First-principles data

With r2SCAN+D3(BJ), we obtain for K5NaTe3 (P-62m) (remark: doubtful: it includes the strain energy of another functional's geometry) an E_f of -1.0 eV atom⁻¹.
Calculations on ZrSi (F-43m) with PBE+D2 yield an E_f of 0.6 eV atom⁻¹. Experiment gives ZrSi (phase not stated) a formation enthalpy of -35.4 kcal/mol (298 K).
With r2SCAN+rVV10, we obtain for a 2D form of W2S3Se (remark: doubtful: it includes the strain energy of another functional's geometry) an E_f of -0.8 eV atom⁻¹.
With DFT (LDA), we obtain for Mg2Pt (P6222) (remark: doubtful: it includes the strain energy of another functional's geometry) an E_f of -0.7 eV atom⁻¹. Experimentally, Mg2Pt (I4/mcm) has a formation enthalpy of -195.6 kJ/mol (powder, 298 K, solution calorimetry in tin).
With DFT-PBE, we obtain for NbMoN2 (P-3m1) an E_f of -0.7 eV atom⁻¹.
Calculations on Sr2HfTiO6 (C2/m) with vdW-DF-C09 yield an E_f of -3.7 eV atom⁻¹.
Calculations on Cu3Al3VO8 (R-3m) with PBE+U yield an E_f of -2.2 eV atom⁻¹.
Calculations on ZnCuO2 (P4mm) with DFT (LDA) (remark: doubtful: it includes the strain energy of another functional's geometry) yield an E_f of -0.9 eV atom⁻¹.